Computed values

With r2SCAN+U, we obtain for Cu₂Fe₅(PO₄)₆ in No. 2 a dNN(P–O) of 1.50 Å, a dNN(Fe–O) of 1.86 Å and a dNN(Cu–O) of 1.92 Å.

Calculations on Cr-jarosite KCr₃(SO₄)₂(OH)₆ with r2SCAN+U yield a V/N of 10.0 A^3/atom.

Calculations on holes in Ge2SeS in P21/m with r2SCAN + spin-orbit coupling (remark: The undoped crystal's own electrons and holes change the coefficient by 10 μV/K or more up to 10¹⁸ per cm³ at 900 K, and the second set's often at heavier doping and lower temperature too. Those values hang on the gap, and on giving electrons and holes the same relaxation time. r2SCAN usually makes a gap too narrow. HSE06 gives these bands a gap of 1.52 eV) yield a 900 K Seebeck coefficient when doped to 1e+18 carriers per cubic centimeter of 662 μV/K, a 900 K Seebeck coefficient when doped to 1e+19 carriers per cubic centimeter of 511 μV/K, a 900 K Seebeck coefficient when doped to 1e+20 carriers per cubic centimeter of 316 μV/K and a 900 K Seebeck coefficient when doped to 1e+21 carriers per cubic centimeter of 137 μV/K.

With r²SCAN, we obtain for BaFe2Se4 in I4/m a computed bandgap energy of 1.10 eV.

Calculations on electrons in Na2BO2(OH) in Pnma with r2SCAN + spin-orbit coupling yield a 900 K Seebeck coefficient when doped to 1e+18 carriers per cubic centimeter of -554 μV/K, a 900 K Seebeck coefficient when doped to 1e+19 carriers per cubic centimeter of -357 μV/K and a 900 K Seebeck coefficient when doped to 1e+20 carriers per cubic centimeter of -172 μV/K.

With r2SCAN+rVV10, we obtain for Cu₂MoSe₄ in No. 121 a Cu-projected mean phonon frequency of 152 cm-1, a Mo-projected mean phonon frequency of 241 cm-1 and a Se-projected mean phonon frequency of 158 cm-1.

Calculations on defect chalcopyrite CdIn₂Te₄ (temp. 300 K) with r2SCAN+rVV10 yield a κ_lat of 2.7 W/m-K, a κL (isotopically pure) of 2.7 W/m-K, a κL at 100 nm grain size of 1.6 W/m-K, a thermal diffusivity of the lattice of 2.3 mm²/s, a CV per unit volume of 1.14 MJ/(m³ K) and a heat-capacity-weighted mean anharmonic linewidth relative to frequency (%) of 1.2. As measured, it has a thermal conductivity of 1.2 W/(m K) (300 K).

With r2SCAN+U and HSE06, we obtain for CaCrB₃O₇ in No. 67 an ωLO,max of 1386 cm-1.

With r²SCAN, we obtain for Gd₂SnS₅ in No. 55 (temp. 600 K) a κ_lat of 1.7 W/m-K, a κL (isotopically pure) of 1.7 W/m-K, a κL at 100 nm grain size of 1.4 W/m-K, a thermal diffusivity of the lattice of 0.90 mm²/s, a CV per unit volume of 1.91 MJ/(m³ K) and a heat-capacity-weighted mean anharmonic linewidth relative to frequency (%) of 4.1.

With r²SCAN, we obtain for cementite-type Pd₃Si (temp. 600 K) a median free path ℓ of the phonons that carry heat of 5.1 nm, a median group speed of heat-conducting phonon modes of 2.0 km/s and a median lifetime of heat-carrying phonons of 2.4 ps.

With r²SCAN, we obtain for Mg₂HgS₃ in No. 43 (temp. 300 K) a frequency ω at which the normalized cumulative κL of 100 nm grains reaches 50% of 92 cm-1 and a frequency ω at which the normalized cumulative κL of 100 nm grains reaches 90% of 169 cm-1.

With r2SCAN + spin-orbit coupling, we obtain for electrons as charge carriers in Mg₆SiO₈ in No. 225 a 900 K Seebeck coefficient when doped to 1e+18 carriers per cubic centimeter of -518 μV/K, a 900 K Seebeck coefficient when doped to 1e+19 carriers per cubic centimeter of -321 μV/K and a 900 K Seebeck coefficient when doped to 1e+20 carriers per cubic centimeter of -142 μV/K.

With r²SCAN, we obtain for BiNbO4 in C2/c (remark: without LO-TO splitting) a highest phonon wavenumber at q = 0 (without LO–TO splitting) of 759 cm-1. As measured, BiNbO4 (Pnna) has a highest zone-centre phonon of 894 cm⁻¹ (powder, Raman scattering at room temperature).

Calculations on jarlite-type Na₂Sr₇Al₆F₃₄ with r²SCAN yield a vibrational frequency with the highest IR intensity of 589 cm-1, an integrated molar absorption coefficient of the strongest IR band of 1951 km/mol, a total IR intensity of 13270 km/mol and an ωLO,max of 715 cm-1.

Calculations on free holes in wolframite-type MgWO₄ in No. 13 with HSE06 + spin-orbit coupling yield a 300 K Seebeck coefficient when doped to 1e+18 carriers per cubic centimeter of 741 μV/K, a 300 K Seebeck coefficient when doped to 1e+19 carriers per cubic centimeter of 543 μV/K, a 300 K Seebeck coefficient when doped to 1e+20 carriers per cubic centimeter of 348 μV/K and a 300 K Seebeck coefficient when doped to 1e+21 carriers per cubic centimeter of 171 μV/K.

With r²SCAN, we obtain for CsGa₃(SeO₃)₂F₆ in No. 186 (temp. 300 K) a phonon frequency below which 50% of the heat is carried of 43 cm-1 and a phonon frequency below which 90% of the heat is carried of 239 cm-1.